First-principles data

r2SCAN run on TiIrRhCd in F-43m (remark: without LO-TO splitting) finished: ω_max(Γ) = 206 cm⁻¹
PET-OMAD-S (machine-learned potential) run on GaN in P42/mnm (remark: without LO-TO splitting) finished: ω_max(Γ) = 716 cm⁻¹ [measured: GaN (F-43m): highest zone-centre phonon = 552 cm⁻¹]
vdW-DF-cx run on K4TeSe in P4/mmm (remark: without LO-TO splitting) finished: ω_max(Γ) = 151 cm⁻¹
PBEsol run on orthorhombic MoWTaHf in Cmm2, No. 35 (remark: without LO-TO splitting) finished: ω_max(Γ) = 198 cm⁻¹
optPBE-vdW run on tetragonal Cu₂ScLaO₂Te₂ in P4mm, No. 99 (remark: without LO-TO splitting) finished: ω_max(Γ) = 438 cm⁻¹
PBEsol run on tetragonal CuPdTi₂ in P4/mmm, No. 123 (remark: without LO-TO splitting) finished: ω_max(Γ) = 284 cm⁻¹
r²SCAN+rVV10 run on rhombohedral Ge₃In₂S₆ in R3m, No. 160 (remark: without LO-TO splitting) finished: ω_max(Γ) = 333 cm⁻¹
SOGGA run on trigonal Ga₃InP₃Sb in P3m1, No. 156 (remark: without LO-TO splitting) finished: ω_max(Γ) = 365 cm⁻¹
r2SCAN run on CdHg5Se2Te4 in Cm, at 1 GPa (remark: without LO-TO splitting) finished: ω_max(Γ) = 167 cm⁻¹
SevenNet-l3i5 (machine-learned potential) run on rhombohedral PbIn₂CdO₆ in R3, No. 146 (remark: without LO-TO splitting) finished: ω_max(Γ) = 533 cm⁻¹
HSE03 run on L12 Rh₃Zr, +3.6% biaxial strain in (111), no Poisson relaxation (remark: without LO-TO splitting) finished: ω_max(Γ) = 192 cm⁻¹
PBEsol run on trigonal Zn₂MgS₂Se in P3m1, No. 156 (remark: without LO-TO splitting) finished: ω_max(Γ) = 356 cm⁻¹
PET-MAD-S 1.6+D3(BJ) (machine-learned potential) run on CsK2Cl3 in P-3m1 (remark: without LO-TO splitting) finished: ω_max(Γ) = 182 cm⁻¹
SevenNet-l3i5 (machine-learned potential) run on orthorhombic LiSi₂As₃ in Imm2, No. 44, in the LiSi₂P₃ lattice (remark: without LO-TO splitting) finished: ω_max(Γ) = 566 cm⁻¹
PBEsol run on rhombohedral AuNa₃Se₂ in R3̄c, No. 167 (remark: without LO-TO splitting) finished: ω_max(Γ) = 248 cm⁻¹
PET-OMat-S (machine-learned potential) run on tetragonal ZnTiSc₂N in P4/mmm, No. 123 (remark: without LO-TO splitting) finished: ω_max(Γ) = 556 cm⁻¹
PBEsol run on pyrite-type palladium diselenide, P = 16 GPa (remark: without LO-TO splitting) finished: ω_max(Γ) = 257 cm⁻¹ [measured: PdSe2 (orthorhombic puckered pentagonal layered, Pbca) at ambient pressure: highest zone-centre phonon = 271.5 cm⁻¹ (300 K, Raman)]
PBEsol run on tetragonal CdAg₂S₄ in I4₁/a, No. 88 (remark: without LO-TO splitting) finished: ω_max(Γ) = 355 cm⁻¹
rVV10 run on Sn2S3 in P-3m1, on the lattice of Sn2Se3 (remark: without LO-TO splitting) finished: ω_max(Γ) = 235 cm⁻¹
SevenNet-0 (machine-learned potential) run on monoclinic TlNa₂KBrCl₃ in Pm, No. 6, -3% equibiaxial strain in (001) (remark: without LO-TO splitting) finished: ω_max(Γ) = 164 cm⁻¹
r2SCAN run on trigonal Ga₃BN₃As in P3m1, No. 156 (remark: without LO-TO splitting) finished: ω_max(Γ) = 887 cm⁻¹
SevenNet-l3i5 (machine-learned potential) run on ilmenite-type manganese metastannate in R3̄, No. 148 (remark: not the ground state; without LO-TO splitting) finished: ω_max(Γ) = 575 cm⁻¹
PET-OMat-S (machine-learned potential) run on tetragonal CdMgBe₂Se₄ in I4̄, No. 82 (remark: without LO-TO splitting) finished: ω_max(Γ) = 487 cm⁻¹
PBEsol+D3 run on wurtzite CdSe in P63mc (remark: without LO-TO splitting) finished: ω_max(Γ) = 196 cm⁻¹